Simulation summary

PET-OMat-S (machine-learned potential) gives 33R-SiC (+3% equibiaxial strain in (0001), other strain components zero) a strain energy of 31.48 meV per atom and a mean in-plane normal stress in the tension-positive convention of 14.93 GPa.
SG4 predicts that wurtz-stannite AgCd2GaS4 has a mean atomic volume of 23 Å3/atom. Experiment gives it a volume of 23.30 Å³/atom (293 K, diffraction).
r²SCAN gives Sc2VZnN (P4/mmm) a formation energy per atom of -1.0 eV/atom.
BEEF-vdW predicts that V6RuPd (Pm-3) has a mean atomic volume of 14 Å3/atom.
r²SCAN predicts that Ti3RuAg4 (No. 123) has a D_calc of 8.633 g/cm³, an average nearest-neighbor distance of 2.748 Å, a lattice parameter along the a axis of 3.224 Å, a cell parameter along the c axis of 12.51 Å and an avg. NN distance at the Ag site (14 neighbors) of 2.969 Å.
DD-r2SCANH predicts that Ba2CN2BrI (No. 8) has a theoretical direct band gap of 6.464 eV.
r2SCAN+D3(BJ) predicts that RbBa2TaO5 (No. 71) (+1.6% equibiaxial strain in (010), other strain components zero) has a strain energy of 6.813 meV per atom and a mean in-plane normal stress in the tension-positive convention of 3.721 GPa.
r²SCAN gives ordered Mg0.25Zn0.75Te (No. 215) (under biaxial strain of +3% in the (110) plane) a mean atomic volume of 31 Å3/atom.
GGA-PBEsol predicts that LaCuGa (No. 12) has a formation energy per atom of -0.4 eV/atom.
PBEsol+D3(BJ) gives ZnCdHg2S4 (No. 82) a formation energy per atom of -0.5 eV/atom.
vdW-DF-cx gives GeSiC (Imm2) a formation energy per atom of 0.4 eV/atom.
MACE-MPA-0 (machine-learned potential) gives ZrCu2Ga (No. 194) (remark: without LO-TO splitting) a top zone-centre optical mode of 205 cm-1.